First-principles data

Calculations on TaNbN₂ (tantalum niobium nitride) (P-6m2) with r2SCAN yield an atomic volume of 10.8 Å^3/atom. In experiments on unstrained InP (F-43m), the volume is 25.41 Å³/atom (diffraction). Calculations on zincblende InP (F-43m) (+1.5% biaxial strain in the (001) plane) with vdW-DF-C09 yield an atomic volume of 26.3 Å^3/atom. Experimentally, Rb2Se (Fm-3m) has a volume of 42.97 Å³/atom (diffraction). With LDA, we obtain for antifluorite Rb₂Se an atomic volume of 39.9 Å^3/atom. Calculations on Sc4AsP3 (Pm-3m) with PBEsol yield an atomic volume of 18.5 Å^3/atom. Experimentally, ScAs (Fm-3m) has a volume of 20.39 Å³/atom (diffraction). Calculations on rocksalt ScAs (Fm-3m) with PBEsol yield an atomic volume of 19.9 Å^3/atom. Calculations on Ti₂AgAl intermetallic (P3m1) with PET-MAD-S 1.6 (machine-learned potential) yield an atomic volume of 16.9 Å^3/atom. With LDA, we obtain for NbSe (niobium selenide) (Pm-3m) an atomic volume of 20.2 Å^3/atom. In the lab, ScB2 (P6/mmm) at ambient pressure shows a volume of 10.08 Å³/atom (diffraction). With LDA, we obtain for AlB2-type ScB₂ (at 20 GPa) an atomic volume of 8.8 Å^3/atom. Measurements on V (Im-3m) find a volume of 13.86 Å³/atom (diffraction). Calculations on V (Im-3m) with PBE yield an atomic volume of 13.5 Å^3/atom. In experiments on TiCu (P4/mmm), the volume is 14.08 Å³/atom (diffraction). Calculations on delta-TiCu with LDA yield an atomic volume of 13.2 Å^3/atom. With rev-vdW-DF2, we obtain for AlB2-type NbB2 (P6/mmm) an atomic volume of 9.3 Å^3/atom. Experiment gives unstrained LiTiS2 (P-3m1) a volume of 16.03 Å³/atom (diffraction). With LDA, we obtain for 1T-LiTiS2 (P-3m1) (+0.8% biaxial strain in the (11-20) plane) an atomic volume of 15.0 Å^3/atom. Experimentally, La (Fm-3m) has a volume of 37.03 Å³/atom (diffraction). Calculations on hexagonal close-packed La with PBE yield an atomic volume of 37.8 Å^3/atom. In the lab, NaScO2 (R-3m) shows a volume of 11.77 Å³/atom (diffraction). With LDA, we obtain for O3-NaScO₂ (R-3m) an atomic volume of 11.1 Å^3/atom. In the lab, BaSe (Fm-3m) shows a volume of 35.94 Å³/atom (diffraction). Calculations on NaCl-type BaSe with LDA yield an atomic volume of 34.2 Å^3/atom. Calculations on HfNbC₂ (hafnium niobium carbide) (P4/mmm) (1 + 1 superlattice) with PET-OMAD-S (machine-learned potential) yield an atomic volume of 11.6 Å^3/atom. Calculations on In₂AlN₃ (indium aluminum nitride) (P-3m1) with PBE yield an atomic volume of 11.5 Å^3/atom. Calculations on InScN2 (R3m) with PBEsol yield an atomic volume of 14.7 Å^3/atom. Calculations on half-Heusler TiIrSb with PBEsol yield an atomic volume of 19.0 Å^3/atom. With PBEsol, we obtain for RhRu intermetallic (P3m1) an atomic volume of 13.4 Å^3/atom. With PBEsol, we obtain for HfSe₂ (hafnium selenide) (P2₁/c) an atomic volume of 22.3 Å^3/atom. With optB88-vdW, we obtain for B2 LuCd an atomic volume of 23.9 Å^3/atom. Measurements on unstrained TiSi2 (Fddd) find a volume of 14.14 Å³/atom (diffraction). With PBE, we obtain for C54 TiSi₂ (Fddd) (+0.75% uniaxial strain along [010]) an atomic volume of 14.3 Å^3/atom. When Mg (P63/mmc) at ambient pressure is measured, the volume is 23.24 Å³/atom (diffraction). Calculations on α-Mg (at 1 GPa) with LDA yield an atomic volume of 21.1 Å^3/atom. Experiment gives Pd (Fm-3m) at ambient pressure a volume of 14.71 Å³/atom (diffraction). Calculations on Pd (Fm-3m) (at 4 GPa) with EAM (force field) yield an atomic volume of 14.4 Å^3/atom. Experimentally, unstrained Cu (Fm-3m) has a volume of 11.81 Å³/atom (diffraction). Calculations on Cu (Fm-3m) (+0.75% biaxial strain in the (001) plane) with r2SCAN yield an atomic volume of 11.5 Å^3/atom. As measured, NbO (Pm-3m) at ambient pressure has a volume of 12.44 Å³/atom (diffraction). With PBEsol, we obtain for NbO (niobium oxide) (Pm-3m) (at 6 GPa) an atomic volume of 12.0 Å^3/atom. With PET-OMAD-S (machine-learned potential), we obtain for Pb2MoWO8 (I-4) an atomic volume of 14.8 Å^3/atom. In the lab, unstrained NbN (P-6m2) shows a volume of 10.44 Å³/atom (diffraction). With r2SCAN, we obtain for WC-type NbN (-2% uniaxial strain along [11-20]) an atomic volume of 10.7 Å^3/atom. With PBE, we obtain for GaBP2 (R3m) (+4.5% uniaxial strain along [11-20]) an atomic volume of 16.6 Å^3/atom. Experimentally, YS (Fm-3m) has a volume of 20.65 Å³/atom (diffraction). Calculations on B1 YS with revTPSS yield an atomic volume of 20.9 Å^3/atom. With PBEsol, we obtain for rocksalt YBi (Fm-3m) an atomic volume of 30.3 Å^3/atom.